Computed values

According to DFT-LDA, the (11-20) surface of Nb2CSb in R-3m (11.4 Å film) has a theoretical E_gap of 0.00 eV.
According to DFT-LDA, L21 SnNi2Zr has a volume of 14.8 Å³/atom. Experiment gives it a volume of 15.38 Å³/atom (diffraction).